DFT results

Calculations on BaCaTaNbO6 (#216) with HISS+SOC yield a volume of 13 Å³ per atom.

Calculations on TeS (P63/mmc) with PBEsol yield a volume of 22 Å³ per atom.

Calculations on La4Ge2SSe (Cmmm) (at 0.5 GPa) with r²SCAN yield a longest distance from La to its first shell of neighbours of 3.102 Å and a change in volume of -0.744 %.

With SCAN+rVV10, we obtain for BTe (P-3m1) an onset of strong absorption (10 per μm) of 2.971 eV, a reflectance at 589 nm of 29.62 %, a refractive index at 589 nm of 3.388, an extinction coefficient at 589 nm of 0.000, a refractive index at 193 nm of 1.863 and an extinction coefficient at 193 nm of 2.517.

Calculations on the calcium ruthenium oxide Ca2RuO4 (#64) (at 4 GPa) with PBEsol (remark: doubtful) yield a volume of 12 Å³ per atom. As measured, Ca2RuO4 (Pbca) at ambient pressure has a volume of 12.69 Å³/atom (diffraction).

Calculations on SrRu2GeAs (#8) with PBEsol (remark: doubtful: it relaxed to a cell whose proportions differ from the given one's by over 8%) yield a density of states within about 0.4 eV of the Fermi level of 0.490 states/eV per atom and an energy relative to the I4mm order of 4.927 meV/atom.

With r²SCAN, we obtain for ScInSi2O7 (#74) (-3% biaxial strain in the (001) plane, other dimensions held) a mean distance to the nearest neighbour of 1.815 Å, a shortest distance from Si to its first shell of neighbours of 1.732 Å and a longest distance from Si to its first shell of neighbours of 1.767 Å.

Calculations on Hf4IrRhCo2 intermetallic (#38) with MACE-MPA-0 (machine-learned potential) yield a shear modulus (Hill average) of 49.45 GPa, a Young's modulus (Hill average) of 134.8 GPa, a Poisson's ratio (Hill average) of 0.363, a longitudinal speed of sound in a polycrystal of 4.096 km/s, a transverse speed of sound in a polycrystal of 1.901 km/s and an elastic Debye temperature of 247.4 K.

With optPBE-vdW, we obtain for V2Cr2Al5 intermetallic (#71) a density of states within about 0.2 eV of the Fermi level of 0.744 states/eV per atom, a spin polarisation near the Fermi level of -2.38 % and a largest spin moment on one atom of 1.088 μB.

With PBEsol, we obtain for Mn4GaPb3 intermetallic (#146) a volume of 18 Å³ per atom.

With PET-MAD-S 1.6 (machine-learned potential), we obtain for Co2OS (#122) (remark: not the ground state; doubtful: it relaxed to a cell whose proportions differ from the given one's by over 8%) a lowest optical phonon at the zone centre (negative if imaginary) of -62.00 cm⁻¹.

Calculations on Mn7Ni intermetallic (#47) with PBEsol (remark: doubtful) yield a net magnetic moment of 0.1 μB per atom.

Calculations on orthorhombic KAlO2 (-0.8% biaxial strain in the (001) plane) with PBEsol yield a lowest optical phonon at the zone centre (negative if imaginary) of 23.02 cm⁻¹, a mean electronic relative permittivity of 2.774 and a long-wavelength refractive index (mean over directions) of 1.665. Measurements on unstrained KAlO2 (Pbca) find a refractive index of 1.603 (at 589 nm).

With LDA, we obtain for RbK2Cu3Sb2 (R-3m) (remark: doubtful: it includes the strain energy of another functional's geometry) a formation energy of -0.2 eV per atom.

Calculations on Ru2CoNiAl4 intermetallic (#99) with PET-OMat-S (machine-learned potential) yield a volume of 13 Å³ per atom.

Calculations on W6Fe7 intermetallic (#166) with TASK yield a density of states within about 0.4 eV of the Fermi level of 0.756 states/eV per atom, a spin polarisation near the Fermi level of -2.06 % and a largest spin moment on one atom of 2.615 μB.